GGA-PBEsol predicts that Ag4LaY [F-43m] has an energy of formation of -0.19 eV per atom.
HSE predicts that MgBeZnTe3 [P3m1] has an energy of formation of -0.65 eV per atom.
r²SCAN predicts that FeMn2Ni [Pmm2, orthorhombic] (remark: doubtful: a missing or small moment may come from starting with too little spin, or none) has an energy of formation of 0.44 eV per atom.
GGA-PBEsol predicts that Ga4InMgSe8 [F-43m, cubic] has an energy of formation of -0.54 eV per atom.
MACE-MPA-0 (machine-learned potential) gives vacancy-ordered double perovskite Br6Cs2Ru an energy of formation of -1.19 eV per atom.
r²SCAN+D3(BJ)-ATM predicts that CdIn4P4Se [R3m, rhombohedral] has an energy of formation of -0.43 eV per atom.
vdW-DF2 gives AgCl3Zn [Cmc21, orthorhombic] an energy of formation of -1.10 eV per atom.
GGA-PBEsol predicts that Al3GaSb4 [P-43m] has an energy of formation of -0.12 eV per atom.
optB88-vdW predicts that Ba2CuMg [R3m, rhombohedral] has an energy of formation of -0.06 eV per atom.
r²SCAN gives AuAg5 [P-62m] an energy of formation of -0.03 eV per atom.
SCAN gives ZrNbP2 [R3m] an energy of formation of -1.19 eV per atom.
PET-OMAD-S (machine-learned potential) gives Ga5Sb3Se3 [Pmm2] an energy of formation of -0.29 eV per atom.
PET-OMat-S (machine-learned potential) predicts that Au2AgCoIn2 [P-4m2] (remark: not the ground state) has an energy of formation of 0.11 eV per atom.
SCAN+rVV10 gives BaF6W [P312, trigonal] an energy of formation of -3.00 eV per atom.
GGA-PBEsol predicts that Al3As2SbSe3Zn3 [Cm, monoclinic] has an energy of formation of -0.49 eV per atom.
GGA-PBEsol gives B2FeO6Tl [R-3, rhombohedral] (remark: not the ground state) an energy of formation of -1.70 eV per atom.
MACE-MPA-0 (machine-learned potential) predicts that CdInIr2 [P4/mmm, tetragonal] has an energy of formation of 0.10 eV per atom.
HSE predicts that D022 Pd3Ta [I4/mmm, tetragonal] has an energy of formation of -0.62 eV per atom. In the lab, Pd3Ta (I4/mmm) shows a formation enthalpy of -144.4 kJ/mol (direct synthesis calorimetry at 1473 K).
PET-MAD-S 1.6 (machine-learned potential) gives ordered Mg0.4Zn0.6S [R3m, rhombohedral] an energy of formation of -1.27 eV per atom.
SOGGA predicts that HfO8Si2Sn [P2/m, monoclinic] has an energy of formation of -2.59 eV per atom.
r²SCAN+D3(BJ) predicts that Cl6LiRbTe [P312, trigonal] has an energy of formation of -1.43 eV per atom.
PET-OMat-S (machine-learned potential) predicts that AgHfMgZn [F-43m, cubic] has an energy of formation of -0.13 eV per atom.
SOGGA11 gives GePb3Se4 [R-3m, rhombohedral] an energy of formation of -0.40 eV per atom.
r²SCAN gives AsBeHMg [P3m1, trigonal] an energy of formation of -0.32 eV per atom.